Computed values

- SnPb3SSe2Te (No. 47): LDA formation enthalpy -0.5 eV/atom
- BiSb3Se2Te4 (No. 8): PET-OMAD-S+D3(BJ) (machine-learned potential) formation enthalpy -0.2 eV/atom
- Ti3Se4 (No. 176): PBE formation enthalpy -1.2 eV/atom
- CdZnS2 (No. 156): PBEsol formation enthalpy -0.7 eV/atom
- scotlandite (PbSO3): MS2 (remark: doubtful: it includes the strain energy of another functional's geometry) formation enthalpy -1.2 eV/atom [observed: PbSO3 (phase not stated): formation enthalpy = -1.389 eV/atom (298 K)]
- Sc2Ta2GaAs (No. 22): PBE formation enthalpy -0.5 eV/atom
- W3Cr2MoN6 (No. 146): optB86b-vdW (remark: doubtful: it includes the strain energy of another functional's geometry) formation enthalpy -0.5 eV/atom
- Ta2W2Mo (No. 42): PBE (remark: doubtful: it includes the strain energy of another functional's geometry) formation enthalpy 0.0 eV/atom
- Y4Sb2S3 (No. 187): PBE formation enthalpy -1.6 eV/atom
- Na4ZnCdS4 (No. 23): PBEsol formation enthalpy -0.9 eV/atom
- orthorhombic PtSi (Pnma): rev-vdW-DF2 (remark: doubtful: it includes the strain energy of another functional's geometry) formation enthalpy -0.6 eV/atom [observed: formation enthalpy = -120 kJ/mol (298.15 K)]
- MgCuAl2 (Cmcm): r2SCAN formation enthalpy -0.2 eV/atom [observed: formation enthalpy = -0.164 eV per atom]
- ZrTi3S2O6 (No. 12): PBE formation enthalpy -2.5 eV/atom
- MnFeCo (No. 107): PBEsol formation enthalpy 0.1 eV/atom
- ZrTi2N3 (No. 139): PBE formation enthalpy -1.7 eV/atom
- HfSTe (No. 156): PET-MAD-S 1.6 (machine-learned potential) (remark: doubtful: it includes the strain energy of another functional's geometry) formation enthalpy -1.4 eV/atom
- LaRe2SiC (No. 63): PET-OMat-S (machine-learned potential) formation enthalpy -0.4 eV/atom
- NbO2 (C2/m): PBEsol formation enthalpy -2.6 eV/atom [observed: NbO2 (I41/a): formation enthalpy = -796.2 kJ/mol (298 K)]
- Y3TiO6 (No. 146): SevenNet-l3i5 (machine-learned potential) formation enthalpy -3.3 eV/atom
- Sr4TeSe3 (No. 221): PBEsol formation enthalpy -2.0 eV/atom
- Ti2SO (Imm2): PBEsol formation enthalpy -1.9 eV/atom
- In2GaSe3 (No. 8), 2D form, 1 layer: PBE+D3(BJ) formation enthalpy -0.4 eV/atom
- SnGeSb4Se8, 2D form: PBE (remark: doubtful: it includes the strain energy of another functional's geometry) formation enthalpy -0.3 eV/atom
- PtIr3Ge2Si2 (No. 6): PBEsol formation enthalpy -0.6 eV/atom
- RbKH2In2B2P4O18 (No. 1): SevenNet-l3i5 (machine-learned potential) formation enthalpy -2.1 eV/atom
- Li9Al4 (No. 2): rSCAN (remark: doubtful: it includes the strain energy of another functional's geometry) formation enthalpy -0.2 eV/atom
- Ba3SrSi4N8 (No. 8): PBEsol formation enthalpy -1.3 eV/atom
- HfZrN2 (No. 12): r2SCAN formation enthalpy -2.0 eV/atom
- δ-TiH2: SevenNet-l3i5 (machine-learned potential) formation enthalpy -0.5 eV/atom [observed: formation enthalpy = -144.4 kJ/mol (powder, experimental value quoted from a compilation)]
- LiH2OCl (Cmcm): LDA (remark: doubtful: it includes the strain energy of another functional's geometry) formation enthalpy -1.6 eV/atom [observed: formation enthalpy = -1.477 eV/atom (powder, 298.15 K, National Bureau of Standards evaluation of thermochemical measurements)]
- α-quartz SiO2: MACE-MPA-0+D3(BJ) (machine-learned potential) formation enthalpy -3.0 eV/atom [observed: formation enthalpy = -910.9 kJ/mol (298 K, Kubaschewski thermochemical tables)]
- Ge3CSi12 (No. 146): PBE formation enthalpy 0.3 eV/atom